DFT results

According to PBEsol, Cs3HgRb3Te3Zn2 [Imm2] has an atomic volume of 40.0 A^3/atom.

Experimentally, unstrained RuV (Pm-3m) has a volume of 13.37 Å³/atom (diffraction). At the HSE06 level, B2 RuV [Pm-3m] (+4.5% [111] uniaxial strain) shows an atomic volume of 13.3 A^3/atom.

At the HSE06 level, Co4P4SeS3 [R3] shows an atomic volume of 13.4 A^3/atom.

According to PET-MAD-S 1.6 (machine-learned potential), CsF6I [R-3] ((10-10) plane strained biaxially by +2%) has an atomic volume of 19.4 A^3/atom.

According to LDA, Ag2Cu3Ir [P-3m1] has an atomic volume of 13.3 A^3/atom.

According to AM05, CaMgAl4 [F-43m] has an atomic volume of 19.8 A^3/atom.

According to PBEsol, GaInTe [P3m1] has an atomic volume of 26.2 A^3/atom.

According to SevenNet-l3i5 (machine-learned potential), Cd4HgSeTe4 [R3m] ((0001) plane strained biaxially by +1.5%) has an atomic volume of 35.8 A^3/atom.

At the PBEsol level, CdYZnZr [I4/mmm] shows an atomic volume of 21.3 A^3/atom.

At the vdW-DF level, HfRuBr6 [P-31m] shows an atomic volume of 32.4 A^3/atom.

At the GAM level, CHf2N [P4/nmm] shows an atomic volume of 12.1 A^3/atom.

According to r2SCAN+D3(BJ)-ATM, zinc-blende BeS ((110) plane strained biaxially by +1%) has an atomic volume of 14.5 A^3/atom.

According to HSEsol, AuBrCl3K2 [Amm2] has an atomic volume of 29.9 A^3/atom.

At the PBEsol level, RbNCO [R3m] shows an atomic volume of 22.6 A^3/atom.

At the PBEsol level, AgCsO2Rb4Te [P4/mmm] shows an atomic volume of 34.1 A^3/atom.

At the PBEsol level, AlB2GaN4 [Cm] shows an atomic volume of 8.3 A^3/atom.

According to r2SCAN+D3(BJ), HfPtSe2Te2 [Pm] has an atomic volume of 26.0 A^3/atom.

At the HSE06+D3 level, TeAsCl [P63mc] (-1.2% uniaxial strain along [1-100]) shows an atomic volume of 26.6 A^3/atom.

At the SevenNet-l3i5 (machine-learned potential) level, CdCu2S2Se2Si [Fmm2] shows an atomic volume of 21.3 A^3/atom.

At the rVV10 level, In4S3Se [Cm] ((100) plane strained biaxially by -0.5%) shows an atomic volume of 28.2 A^3/atom.

At the LDA level, CoHfNiSi3 [R3m] ((0001) plane strained biaxially by -1%) shows an atomic volume of 13.9 A^3/atom.

At the r2SCAN level, CuPt-ordered Ga2AsP [R3m] shows an atomic volume of 21.5 A^3/atom.

At the LAK level, Sc3PdGa3Ge2 [P-62m] shows an atomic volume of 18.0 A^3/atom.

At the SevenNet-0 (machine-learned potential) level, AgGe2LaMg [F222] shows an atomic volume of 21.8 A^3/atom.

According to r2SCAN, O6SeSnSr [P312] has an atomic volume of 13.7 A^3/atom.

According to HSE06, Bi3Cd2KMg2 [R-3m] has an atomic volume of 32.8 A^3/atom.

At the HSE06 level, BiInTe2 [C2/m] shows an atomic volume of 37.9 A^3/atom.

At the PBEsol level, Cu2Ga2LaY [P-3m1] shows an atomic volume of 20.0 A^3/atom.

At the PBEsol level, B6MoTi2 [P6/mmm] shows an atomic volume of 8.4 A^3/atom.

At the r2SCAN level, Ti2ZrRh [P4/mmm] shows an atomic volume of 17.2 A^3/atom.

According to MACE-MPA-0 (machine-learned potential), RuCuAl2 [P63mc] has an atomic volume of 14.6 A^3/atom.

According to MACE-MPA-0 (machine-learned potential), Cd2SeTe3Zn2 [C2] has an atomic volume of 31.3 A^3/atom.